First-principles data

Pr5Sn3 (P6_3/mcm), (10-12) face by r²SCAN => WF 3.35 eV
CaCu3Ge4O12 (Im-3) by r2SCAN+U => maximum local magnetic moment 0.71 Bohr magnetons, magnetisation μ_0M 0.19 T, magnetic energy difference ΔE = E_other − E_FM (lowest-energy other order) 0.9 meV per magnetic atom; vs expt.: ordered moment = 1.1 μB (polycrystal, for Cu, 5 K, SQUID saturation magnetization per Cu)
rocksalt SrS (Fm-3m) by r2SCAN+rVV10 => compression modulus 54 GPa; vs expt.: bulk modulus = 58 GPa
Al4CO4 (Cmc2_1) by G0W0 from r2SCAN, before the exciton => calculated G0W0 band gap without excitonic effects 6.25 eV
Ag2BeSnSe4 (I-42m), (001) surface by r2SCAN+rVV10 => surface energy 0.52 J/m²
scheelite-type CaZnF4 by r²SCAN => ΔH_f -3.40 eV per atom
TmFe4B (P6/mmm) by r²SCAN (remark: 4f moments left out) => total magnetic moment per atom 1.39 μB per atom; vs expt.: saturation moment per atom = 0.193 μB (CeCo4B type, 4.2 K)
rutile ZnF2 by HSE => calculated band gap 6.16 eV; vs expt.: band gap = 7.0 eV
Sr2O(CN2) (Ibam) by r²SCAN => ΔH_f -1.59 eV per atom
C6O2F4 (P21/c) by r2SCAN+rVV10 => ρ 2.17 g/cc, energy above the convex hull of competing phases 407 meV per atom, energy of cohesion 5.41 eV per atom
La2SnTe (C2/c), (24-1) face by r2SCAN+rVV10 => surface energy 0.68 J/m²
Nb6Sn5 (Immm), (013) surface by r²SCAN => surface energy 1.48 J/m²